Simulation summary

| Crystal | Symmetry | Case | Method | Remark | Result | measured |
|---|---|---|---|---|---|---|
| Br<sub>2</sub>F<sub>8</sub>KNa | I422 | neutral bromine vacancy defect (Vac<sub>Br</sub>), 24-site supercell | revPBE+D3(BJ) | - | total spin magnetic moment of the cell 1 μ_B; largest single-site spin moment (m<sub>max</sub>) 0.497 μ_B | - |
| AlAsGaSb | Pm | - | r2SCAN meta-GGA | - | bulk modulus B 62 GPa | - |
| zincblende GaN(110) | F-43m | 9.6-Å-thick slab | PBE0@PBE | - | ionization potential 7.04 eV | GaN (P63mc): ionisation energy 7.5 eV (p-type; sum of electron affinity and band gap) |
| RuFeCl6 | R3 | sheet, 2 layers | GGA-PBE | doubtful | magnetic moment 0.75 μ_B/atom | - |
| Al<sub>6</sub>NbTa | P4/mmm | zinc incorporated on the aluminum sublattice (Zn<sub>Al</sub>) (next to 8 Al and 4 Ta), 8.33% Zn doping | GGA-PBE | - | lattice parameter a 3.851 Å; c 8.626 Å; average of the 12 shortest interatomic distances from the doping site 2.823 Å; relative variation of the volume per atom -0.043 % | - |
| antifluorite Na2Se | Fm-3m | (110) surface, 14.5 Å film | r2SCAN meta-GGA | - | surface energy σ 0.40 J/m2 | - |
| rutile-type O<sub>2</sub>Si | - | neutral oxygen interstitial (O<sub>i</sub>), supercell of 48 atoms, under oxygen-rich conditions | PBE+D3 | doubtful: it includes the strain energy of another functional's geometry | formation energy E<sub>f</sub> 5.84 eV | - |
| AlAs<sub>2</sub>Ga<sub>2</sub>Sb | P1 | - | GGA-PBE | - | calculated electronic band gap 0.29 eV | - |
| MoS<sub>2</sub> | - | chlorine incorporated on the sulfur sublattice (Cl<sub>S</sub>) in a sheet, site fraction 1/24 | GGA-PBEsol | - | ΔE<sub>sub</sub> 1.29 eV | - |
| rutile O<sub>2</sub>Ti(001) | P4<sub>2</sub>/mnm | 5.9-Å-thick slab | HSE06 hybrid DFT | - | calculated minimum direct band gap 4.328 eV | bulk O2Ti (rutile, P42/mnm): smallest direct gap 3.2 eV |
| GaAl5N6 | Cm | - | DFT-LDA | - | calculated maximum bandgap in the neighbourhood of the Fermi energy 3.581 eV; calculated energy of the lowest unoccupied state relative to the highest occupied state 3.581 eV | - |
| MgTe<sub>2</sub>Zn(11-20) | R3m | 4.4-Å-thick slab | GGA-PBE | - | calculated minimum direct band gap 2.993 eV | - |
| AlN | Fm-3m | (001) surface, 10.1 Å film | HSE06@PBE | - | calculated minimum direct band gap 4.454 eV | AlN (F-43m): smallest direct gap 5.93 eV (film, spectroscopic ellipsometry) |
| Li2CdZnP2 | R3m | Al substituting for Zn, under +2% of biaxial strain in the (0001) plane ({111} on the underlying cubic axes), 1 in 4 | GGA-PBEsol | doubtful | ΔE<sub>sub</sub> 0.62 eV | - |
| F<sub>2</sub>Sn(001) | P4<sub>1</sub>2<sub>1</sub>2 | 19.3-Å-thick slab | GGA-PBE | - | mean nearest-neighbour (NN) spacing 2.106 Å; distance between the top and bottom atomic planes of the slab 17.16 Å; smallest interatomic separation 2.092 Å | - |
| ZrTiS4 | P21/m | (010) surface, 3.7 Å film | GGA-PBE | - | ionization potential 6.34 eV | - |
| ordered In0.75Al0.125Ga0.125N | Pm | - | PET-MAD-S 1.6 (machine-learned potential) | - | bulk modulus B 148 GPa | - |
| O<sub>6</sub>Se<sub>2</sub>Sn | Pa-3 | - | PBE0@PBE | - | calculated maximum bandgap in the neighbourhood of the Fermi energy 5.422 eV; calculated energy of the lowest unoccupied state relative to the highest occupied state 5.422 eV | - |
| NaTl-type GaLi | - | neutral gallium antisite on the lithium site (Ga<sub>Li</sub>), 32-site supercell | r2SCAN meta-GGA | - | average displacement of first-nearest-neighbor atoms away from the defect site -0.011 Å; largest displacement of a host atom 0.036 Å | - |
| Cu<sub>2</sub>S<sub>4</sub>W | P-42m | isolated sheet, 4-layer stack | HSE06 hybrid DFT | - | ionization potential 6.41 eV | - |
| AlAsIn<sub>2</sub>Sb<sub>2</sub>(11-20) | P3m1 | 6.6-Å-thick slab | GGA-PBE | doubtful: it includes the strain energy of another functional's geometry | surface energy σ 0.38 J/m2 | - |
| CdHgSSe(11-20) | R3m | 4.2-Å-thick slab | DFT-LDA | - | surface energy σ 0.33 J/m2 | - |
| IrNi<sub>5</sub>Pd<sub>2</sub>Si<sub>8</sub> | Pm | - | MACE-MPA-0 (machine-learned potential) | - | bulk modulus B 161 GPa | - |
| Ge<sub>4</sub>S<sub>2</sub>SeTe | Pm | - | DFT-LDA | - | conduction-band effective mass 0.31 m0 | - |